DFT results

Task: estimate the rev-vdW-DF2 result for MoW3S6Se2 (space group Cm) (+1.6% uniaxial strain along [001], other dimensions held).
Answer: hole conductivity effective mass (directional harmonic mean) 0.672 m_e

Q: What does GGA-PBE give for WS2 (space group P63/mmc) (+1.5% uniaxial strain along [1-100], other dimensions held)?
A: The hole conductivity effective mass (directional harmonic mean) is 0.602 m_e.
Measurements on WS2 (single layer, P63/mmc) find a hole mass of 0.4 m_e (monolayer, film, 110 K, ARPES).

Task: estimate the GGA-PBE result for cubic perovskite TiBaO3 (+2% [001] uniaxial strain) (remark: doubtful).
Answer: hole conductivity effective mass (directional harmonic mean) 1.212 m_e

Q: What does r²SCAN give for MoW3O12 (space group I4mm) (at a pressure of 6 GPa) (remark: doubtful)?
A: The hole conductivity effective mass (directional harmonic mean) is 1.592 m_e.

Q: What does GGA-PBEsol give for NbCrO4 (space group Cmcm) (remark: not the ground state; doubtful)?
A: The hole conductivity effective mass (directional harmonic mean) is 2.190 m_e.

Task: estimate the GGA-PBE result for AlGaLi2O4 (space group C2221) (+1% biaxial strain parallel to (001)).
Answer: hole conductivity effective mass (directional harmonic mean) 2.829 m_e, strain energy per atom 0.837 meV atom⁻¹ and avg. in-plane stress (+ = tension) 1.451 GPa

Task: estimate the r²SCAN result for Zn3CdSe2Te2 (space group Pm) (at a pressure of 1.5 GPa) (remark: doubtful).
Answer: hole conductivity effective mass (directional harmonic mean) 0.477 m_e

Q: What does GGA-PBE give for MgMn2F6 (space group P-3m1) (remark: not the ground state; doubtful)?
A: The hole conductivity effective mass (directional harmonic mean) is 4.120 m_e.

Q: What does GGA-PBEsol give for NbNaO3 (space group R3m) ([1-100], [11-20] shear strain component = +6.75%) (remark: doubtful: the cells may differ in a second way, such as a distortion that only some of them made, so their differences needn't come from the stated change)?
A: The hole conductivity effective mass (directional harmonic mean) is 1.579 m_e, the strain energy per atom is 8.284 meV atom⁻¹ and the shear stress σs is 3.706 GPa.

Task: estimate the GGA-PBEsol result for AlGaIn2O6 (space group R3) (+2.4% biaxial strain parallel to (0001)) (remark: doubtful).
Answer: hole conductivity effective mass (directional harmonic mean) 1.991 m_e and strain energy per atom 14.58 meV atom⁻¹

Task: estimate the PBE+D3(BJ) result for GaInSe2 (space group P3m1).
Answer: hole conductivity effective mass (directional harmonic mean) 0.164 m_e

Q: What does GLLB-SC give for PbZrO3 (space group Amm2) (-3% biaxial strain in the (001) plane)?
A: The hole conductivity effective mass (directional harmonic mean) is 0.700 m_e.